MgZn2O3 (P63mc); DFT (PBE) (remark: doubtful: it includes the strain energy of another functional's geometry); energy relative to the P3m1 order with 33% unlike pairs: 0.045 meV/atom
Janus SnSSe (P3m1), +0.5% biaxial strain in the (0001) plane; PET-OMAD-S+D3(BJ) (machine-learned potential); energy relative to the unstrained cell: 0.358 meV/atom; mean in-plane stress, positive in tension: 0.533 GPa
V2NiS5, two-dimensional (2D) nanosheet, on the lattice of Ta2NiS5; DFT (PBE); electron affinity: 5.66 eV
GeSe, two-dimensional (2D) nanosheet, +6% uniaxial strain along a shortest lattice vector, other dimensions held; HSE06@PBE; electron affinity: 3.59 eV
Zn2SSe (P3m1), -0.8% biaxial strain in the (0001) plane; LAK; electron effective mass: 0.19 electron masses
orthorhombic Sn2GeSi7 (Imm2), +4.5% shear strain between [001] and [100]; DFT-LDA; energy relative to the unstrained cell: 8.572 meV/atom; shear stress: 2.793 GPa
monoclinic Pd4GeSi3 (Pm), on the lattice of Ni4GeSi3; DFT (PBEsol); mean distance to the nearest neighbour: 2.328 Å; mean distance from the Pd site to its 10 nearest neighbours: 2.490 Å
monoclinic Sn4S5Se3 (Cm), Cm order with 46% unlike pairs; DFT-LDA; volume: 22.7 Å³ per atom
monoclinic HfVSe4 (P2/m); DFT (r2SCAN); theoretical band gap: 0.00 eV
orthorhombic Al2InN3 (Cmc21); HSE06@PBE; theoretical band gap: 3.31 eV
hexagonal LiVNBr (P-6m2); PBE+D3(BJ); density: 5.083 g/cm³; mean distance to the nearest neighbour: 2.194 Å; lattice constant a: 3.017 Å; lattice constant c: 12.58 Å; mean distance from the Br site to its 3 nearest neighbours: 2.520 Å
fluorite-type PtSn2, -2.4% biaxial strain in the (001) plane; PET-OMat-S (machine-learned potential) (remark: without LO-TO splitting); highest zone-center phonon: 144 cm⁻¹
monoclinic Ga2AlP3 (Cm); RPBE (remark: doubtful: it includes the strain energy of another functional's geometry); formation energy: -0.47 eV per atom
HfCoNi2Si4 (Pm); DFT (r2SCAN); density of states within about 0.2 eV of the Fermi level: 0.427 states/eV per atom
tetragonal Au9InSnSb (P4mm); MACE-MPA-0 (machine-learned potential) (remark: without LO-TO splitting); highest zone-center phonon: 114 cm⁻¹
Pb4CGe3 (Amm2); DFT (PBEsol); formation energy: 0.68 eV per atom
TlInS2-II; DFT (PBEsol) (remark: without LO-TO splitting); highest zone-center phonon: 269 cm⁻¹
WZ InP, +4.5% uniaxial strain along [0001], other dimensions held; DFT (PBEsol); theoretical band gap: 0.25 eV; vs expt.: InP (P63mc): band gap = 1.42 eV (nanostructure, 300 K, photoluminescence)
tetragonal GeSiO4 (I-4), -3% biaxial strain in the (001) plane; CHGNet 0.3.0 (machine-learned potential); energy relative to the unstrained cell: 3.037 meV/atom; mean in-plane stress, positive in tension: -0.995 GPa
hexagonal CoPdSi (P-62m), no spin; DFT-LDA; density of states within about 0.4 eV of the Fermi level: 0.828 states/eV per atom; energy relative to the ferromagnetic start: 0.00 meV per Co atom
rhombohedral SbNi2AlO6 (R3), +2% biaxial strain in the (0001) plane; DFT (PBE); magnetic moment: 0.00 μB per atom
trigonal YScInN3 (P3m1), +1.5% biaxial strain in the (0001) plane; hybrid DFT (HSE06); theoretical smallest direct gap: 3.222 eV
trigonal IrCuSbAs (P3m1); PET-OMat-S (machine-learned potential) (remark: without LO-TO splitting); highest zone-center phonon: 220 cm⁻¹
monoclinic GeSi3 (P2/m), -2.4% biaxial strain in the (100) plane; GFN1-xTB (tight binding); energy relative to the unstrained cell: 14.16 meV/atom; mean in-plane stress, positive in tension: -4.353 GPa